{"formula": "As₂W", "sg": "C2/m", "case": "Ir(W) defect, 1 in 12", "xc": "DFT-r2SCAN", "substitution energy [eV]": 0.27}
{"formula": "Al₄GeO₁₀Ti", "sg": "Amm2", "xc": "DFT-HSE06", "computed widest gap near the Fermi level [eV]": 4.977, "computed gap between filled and empty levels [eV]": 4.977}
{"formula": "GaInS₃", "sg": "P6₁", "case": "Ge(Ga) defect, 1 in 6", "expt.": "undoped GaInS3 (P61): band gap 2.73 eV (imaging spectroscopic ellipsometry)", "xc": "DFT-HSE06", "computed widest gap near the Fermi level [eV]": 2.332, "computed gap between filled and empty levels [eV]": 0.000}
{"formula": "HfSe₈TaTiZr", "sg": "P2/m", "xc": "DFT (LDA)", "remark": "doubtful: it includes the strain energy of another functional's geometry", "energy of mixing from TiHf2TaSe8 and TiZr2TaSe8 in the P2/m structure [meV/atom]": 0.209}
{"formula": "Al₂CuY", "sg": "C2/m", "case": "V(Cu)⁰ defect (site 1 of 2), 36-atom cell", "xc": "DFT-r2SCAN", "density of states within about 0.4 eV of the Fermi level [states/eV per atom]": 0.496}
{"formula": "Zr4PdAg", "sg": "P4/mmm", "xc": "optB88-vdW", "density of states within about 0.4 eV of the Fermi level [states/eV per atom]": 0.655}
{"formula": "CuInTe2", "sg": "I-42d", "case": "W substituting for In, 25% W", "xc": "DFT (LDA)", "remark": "doubtful: the moment doesn't fit the electron count, so bands are partly filled on this k-mesh", "net spin moment of the cell [μB]": 0.874, "largest spin moment on one atom [μB]": 0.622}
{"formula": "ordered Hf₀.₂₅Zr₀.₇₅Se₃", "sg": "Cm", "xc": "MS1", "remark": "doubtful: it includes the strain energy of another functional's geometry", "energy of mixing from HfSe3 and ZrSe3 in the P21/m structure [meV/atom]": 0.112}
{"formula": "AsGa₄In₃Sb₆", "sg": "P1", "case": "As(Ga)⁰ defect (site 1 of 4), 28-atom cell", "xc": "r2SCAN+rVV10", "computed gap between filled and empty levels [eV]": 0.126}
{"formula": "ordered Sn₀.₂₅Ge₀.₇₅", "sg": "R3m", "case": "(112̄0) surface, 6.3 Å film, hydrogen-capped", "xc": "PET-MAD-S 1.6 (machine-learned potential)", "surface energy relative to the bulk and H2 molecules [J/m²]": 0.437}
{"formula": "Ba₂GePt₆Sn", "sg": "C2/m", "case": "V(Ba)⁰ defect, 30-atom cell, from the pure elements", "xc": "optB88-vdW", "remark": "doubtful: it includes the strain energy of another functional's geometry", "formation energy [eV]": 4.53}
{"formula": "Co₄Ge₄Sn₂Y", "sg": "I4̄2m", "case": "(001) surface, 8.3 Å film", "xc": "DFT-HSE06", "work function [eV]": 4.87}
{"formula": "Cd₄HgS₃Te₂", "sg": "Cm", "case": "(010) surface, 6.5 Å film", "xc": "r2SCAN+D4", "electron affinity [eV]": 3.86}
{"formula": "Ge₄Ni₆Sc", "sg": "P6̄m2", "case": "Si(Ge) defect (9-fold site), 1 in 12", "xc": "SOGGA11", "remark": "doubtful: it includes the strain energy of another functional's geometry", "substitution energy [eV]": -0.33}
{"formula": "AgMo₉Pt₂", "sg": "P2/m", "case": "W(Mo) defect (site 2 of 4), 1 in 18", "xc": "DFT-HSE06", "density of states within about 0.4 eV of the Fermi level [states/eV per atom]": 0.594}
{"formula": "NiO₂Rb₃", "case": "film, in (100) orientation,, about 9 Å thick, with Cs for the outermost Rb", "xc": "DFT-HSE06", "largest spin moment on one atom [μB]": 0.940}
{"formula": "Au3SbBi2", "sg": "Cmcm", "case": "(100) surface, 20.4 Å film", "xc": "AM05", "density of states within about 0.2 eV of the Fermi level [states/eV per atom]": 0.450}
{"formula": "AsCl₆LiNaRb", "sg": "R3", "xc": "SevenNet-l3i5+D3(BJ) (machine-learned potential)", "formation energy [eV per atom]": -1.52}
{"formula": "Te₄VZr", "case": "Vac(Te)⁰ defect (next to 1 V and 2 Zr) in a sheet, 36-atom cell, from the pure elements", "xc": "DFT-HSE06", "remark": "doubtful: it includes the strain energy of another functional's geometry", "formation energy [eV]": 1.64}
{"formula": "Ca₄GeS₅", "case": "film, in (100) orientation,, about 9 Å thick (on the ordered crystal's own axes), with Pb for the outermost Ca", "xc": "DFT-r2SCAN", "electron affinity [eV]": 2.53}
{"formula": "CsCl-type RuTi", "case": "Fe(Ru) defect, 1 in 16", "xc": "AM05", "remark": "doubtful: it includes the strain energy of another functional's geometry", "substitution energy [eV]": 0.67}
{"formula": "AsIn₃P₂", "sg": "Cc", "case": "(010) surface, 12.6 Å film", "xc": "DFT-HSE06", "computed band gap [eV]": 1.61}
{"formula": "ordered GaP₀.₈As₀.₂", "sg": "I4̄m2", "xc": "MACE-MPA-0 (machine-learned potential)", "formation energy [eV per atom]": -0.41}
{"formula": "CHfZr", "sg": "P3m1", "case": "O(C) defect, 1 in 9", "xc": "DFT-HSE06", "density of states within about 0.4 eV of the Fermi level [states/eV per atom]": 0.557}